First-principles data

According to vdW-DF3-opt2, CrB-type PrNi has a volume of 22 Å³ per atom. In the lab, it shows a volume of 22.06 Å³/atom (diffraction).

According to HSE06, corrected for spin-orbit coupling, Sn2Ta2O7 [#227] has a formation energy of -2.2 eV per atom.

According to rev-vdW-DF2, bütschliite K2Ca(CO3)2 has a volume of 14 Å³ per atom. Experimentally, it has a volume of 13.80 Å³/atom (diffraction).

According to BEEF-vdW, rock-salt SrTe [#225] has a lattice constant a of 6.773 Å. Experiment gives it a = 6.66 Å (cF8).

At the BLYP level, Gd3Ga5O12 [#230] (remark: in its own antiferromagnetic order) shows a net magnetic moment of 0.0 μB per atom.

According to HSEsol, thenardite-type Cd2SiO4 has an isotropic shear modulus of 47.5 GPa, an isotropic Young's modulus of 128 GPa, an isotropic Poisson's ratio of 0.343, an elastic constant C11 of 201 GPa, an elastic constant C12 of 70.3 GPa and an elastic constant C13 of 145 GPa.

According to rVV10, rock-salt NiO has a spin moment of Ni of 1.39 μB. In the lab, it shows an ordered moment of 2 μB (rock salt, for Ni).

At the HSEsol level, MgO [Fm-3m] shows a TO phonon at Γ of 409 cm⁻¹. In experiments on it, the zone-centre TO phonon is 401 cm⁻¹ (295 K, from oscillator fit to reflectance, infrared reflectance).

At the SCAN level, Cs2ZnSn3Se8 [#19] shows a lattice constant a of 7.884 Å, a lattice constant b of 13.015 Å and a lattice constant c of 18.654 Å. In experiments on it, a = 7.815, b = 12.653, c = 18.375 Å (293 K, diffraction, on the paper's own axes).

At the r2SCANh level, rock-salt SrSe [#225] (on the r2SCAN+rVV10 structure) shows a computed band gap of 3.2 eV. When it is measured, the band gap is 3.81 eV (NaCl type, single crystal, 2 K, indirect, X conduction band to Γ valence band).

At the PBEsol+U, on the crystal relaxed again in that, with a U of 3.5 eV on Fe level, orthorhombic YFeO3 shows a highest phonon at Γ with LO-TO splitting of 627 cm⁻¹.

According to HSE06+D3, O3-LiVO2 has a lattice constant a of 2.877 Å and a lattice constant c of 14.215 Å. Measurements on it find a = 2.84, c = 14.7 Å (α-NaFeO2 type).

At the r2SCAN0 level, wolframite-type MgWO4 (on the r2SCAN structure) shows a computed least direct gap of 5.99 eV. Experiment gives it a band gap of 4.06 eV (wolframite, direct, optical absorption).

At the r2SCAN+D3 level, tetragonal spinel ZnMn2O4 shows a spin moment of Mn of 3.23 μB.

According to PET-OMat (a learned potential that was trained on PBE), at its own relaxed structure and not DFT's, rock-salt SnTe [#225] has a volume of 33 Å³ per atom. Measurements on it find a volume of 31.11 Å³/atom (diffraction).

According to r2SCANh, B3 AlAs has a formation energy of -0.7 eV per atom. Experiment gives AlAs (F-43m) a formation enthalpy of -27.8 kcal/mol (298 K).

According to DD-r2SCANH, jeppeite (K2Ti6O13) (on the r2SCAN structure) has a computed least direct gap of 5.24 eV. In experiments on it, the band gap is 3.5 eV (powder).

At the r2SCAN+D4 level, NiAs-type PtSn [P63/mmc] shows a formation energy of -0.6 eV per atom. Experiment gives it a formation enthalpy of -0.607 eV per atom (give or take 0.022, at 298 K, by direct calorimetry).

According to optB88-vdW, Heusler Co2FeSi has a lattice constant a of 5.622 Å. Experiment gives Co2FeSi (Fm-3m) a = 5.64 Å (Heusler).

At the revPBE level, PrAs [Fm-3m] shows a volume of 29 Å³ per atom. In experiments on it, the volume is 26.96 Å³/atom (diffraction).

At the LDA level, Ba3Ta2Se9 [#14] shows a formation energy of -1.3 eV per atom.

At the HSE06 level, Pd(IO3)2 [#61] shows a volume of 16 Å³ per atom. In the lab, it shows a volume of 14.76 Å³/atom (293 K, diffraction).

According to HSEsol, D022 TaPd3 has a volume of 15 Å³ per atom. Experiment gives it a volume of 15.01 Å³/atom (diffraction).

According to PBE+U, AlV4S8 [#216] has a net magnetic moment of 0.5 μB per atom.